Calculated properties

compound	symmetry	case	functional	remark	result	experimental value
BaCu2O2	I41/amd, tetragonal	-	TASK	-	calculated E_g (direct) 2.149 eV	-
Ru2PdNi3GeSi2	Ama2, orthorhombic	-	PET-OMat-S (machine-learned potential)	-	polycrystalline transverse sound velocity 2.914 km/s; θ_D from the mean sound velocity 417.7 K	-
pavonite (AgBi3S5)	-	-1.5% isotropic strain within the (100) plane	r2SCAN	-	hole eff. mass (directional harmonic avg.) 0.661 m_e; total energy per atom referenced to zero strain 2.460 meV/atom; average in-plane stress (tensile positive) -1.035 GPa	-
W3Pd2	I4/mmm, tetragonal	-	SCAN	doubtful: it includes the strain energy of another functional's geometry	formation energy 0.1 eV per atom	-
Mg2CdZnTe4	Cm	-1.5% uniaxial strain along [001], other dimensions held	GW (G0W0@PBEsol)	-	calculated E_g (direct) 2.325 eV	-
BaSr2Mg3O6	C2, monoclinic	under +1.5% shear between [100] and [010]	HSE06	-	average electron effective mass 0.41 m_e	-
MnCo5Tl6	Cmmm, orthorhombic	-1% isotropic strain within the (001) plane	r2SCAN	-	density of states within about 0.4 eV of the Fermi energy 0.597 states/eV per atom; spin polarisation near the Fermi level -45.40 %; largest local magnetic moment (spin contribution) 4.087 Bohr magnetons	-
LuOBiS2	P4/nmm, tetragonal	-	HSE06+D3(BJ)	-	calculated bandgap energy 1.2 eV	-
Zn2Pb3S3Se2	Imm2, orthorhombic	-	HSE06	-	calculated E_g (direct) 0.969 eV	-
TiAg	R-3m, rhombohedral	-	RPA@PBEsol	doubtful: it includes the strain energy of another functional's geometry	formation energy 0.2 eV per atom	TiAg (P4/nmm): formation enthalpy = -3.199 kJ/mol (powder, direct synthesis calorimetry)
Mn2B	I4/mcm	-3% uniaxial strain along [100]	BEEF-vdW	-	density of states within about 0.2 eV of the Fermi energy 0.938 states/eV per atom; total energy per atom referenced to zero strain 10.62 meV/atom; uniaxial tensile stress (negative in compression) -12.98 GPa	-
InGa2AlAs4	Pm, monoclinic	under uniaxial strain of -0.75% in the [100] direction	PBE0@PBE	-	calculated E_g (direct) 1.674 eV	-
cubic K2SnCl6	Fm-3m	-	AM05	-	bulk modulus K 10 GPa	bulk modulus = 14.3 GPa
ScTi2N3	P-3m1, trigonal	lattice parameters set to ScHf2N3 values	r2SCAN	-	density of states within about 0.2 eV of the Fermi energy 0.375 states/eV per atom	-
Ge2H6O2S	Cmcm	-2.25% uniaxial strain along [010]	rVV10	-	volume 14 A^3/atom	-
Cd2Ga2O5	R3m, rhombohedral	lattice parameters set to Cd2In2O5 values	HSE06	-	calculated E_g (direct) 1.259 eV	-
PbCdSSe	R-3m, rhombohedral	-	PET-MAD-S 1.6 (machine-learned potential)	-	Voigt–Reuss–Hill shear modulus 25.81 GPa; Hill-averaged Young's modulus 67.89 GPa; second-order elastic constant C11 90.22 GPa; second-order elastic constant C12 46.27 GPa; second-order elastic constant C13 45.76 GPa; second-order elastic constant C33 94.40 GPa	-
Sr2Bi2O7	C2/m, monoclinic	-	HSE06	-	strong-absorption onset (α = 10 μm⁻¹) 3.148 eV; reflectivity at 589 nm 11.54 %; refractive index at a wavelength of 589 nm 2.029; optical constant k at λ = 589 nm 0.000; refractive index at a wavelength of 193 nm 1.877; optical constant k at λ = 193 nm 0.544	-
FePtSe	P-3m1, trigonal	lattice parameters set to FeNiSe values	LDA (VWN)	-	density of states within about 0.2 eV of the Fermi energy 0.792 states/eV per atom; spin polarisation near the Fermi level -16.89 %; largest local magnetic moment (spin contribution) 2.439 Bohr magnetons	-
NbMoAgAl5	Pmm2, orthorhombic	-	PET-OMAD-S (machine-learned potential)	-	volume 15 A^3/atom	-
LiNbRhAl	F-43m, cubic	-	PBEsol	-	speed of sound (longitudinal, polycrystalline) 6.471 km/s; polycrystalline transverse sound velocity 3.656 km/s; θ_D from the mean sound velocity 500.7 K	-
Zr2Pt2GaBi	I-42d, tetragonal	+2% equibiaxial strain in (110), other strain components zero	r²SCAN+D3(BJ)-ATM	-	hole eff. mass (directional harmonic avg.) 0.414 m_e; total energy per atom referenced to zero strain 16.01 meV/atom; average in-plane stress (tensile positive) 5.759 GPa	-
K3Rb3H4Cl2	C2, monoclinic	-	HSE06	-	calculated E_g (direct) 4.756 eV	-
rutile molybdenum dioxide	P42/mnm, tetragonal	-1.5% isotropic strain within the (110) plane	PBEsol	doubtful	volume 11 A^3/atom	unstrained MoO2 (P42/mnm): volume = 11.02 Å³/atom (diffraction)
HfZr2Ru4Ge4	Immm	-	HISS	-	calculated bandgap energy 0.0 eV	-
Ni3Al5	C2/m	+1.5% biaxial strain in the (001) plane	EAM (force field)	-	total energy per atom referenced to zero strain 3.977 meV/atom; average in-plane stress (tensile positive) 3.148 GPa	-
SrPbHgO2Cl2	Cm, monoclinic	-	HSE06	-	volume 22 A^3/atom	-
FeCo3Ge	Cmcm	-	LDA	-	density of states within about 0.2 eV of the Fermi energy 1.134 states/eV per atom; spin polarisation near the Fermi level -56.50 %; largest local magnetic moment (spin contribution) 2.627 Bohr magnetons	-
Li3BiTe4	I4/mmm, tetragonal	-	HSE06	doubtful	density of states within about 0.2 eV of the Fermi energy 0.677 states/eV per atom	-
Ge2SSe	Pmn21	-	r²SCAN+rVV10	-	hole eff. mass (directional harmonic avg.) 0.353 m_e	-
2H-gallium(II) sulfide	-	-	r²SCAN+D3(BJ)	-	volume 21 A^3/atom	volume = 21.57 Å³/atom (diffraction)
Ga3As2Sb	Immm	-	HSE06	-	formation energy 0.0 eV per atom	-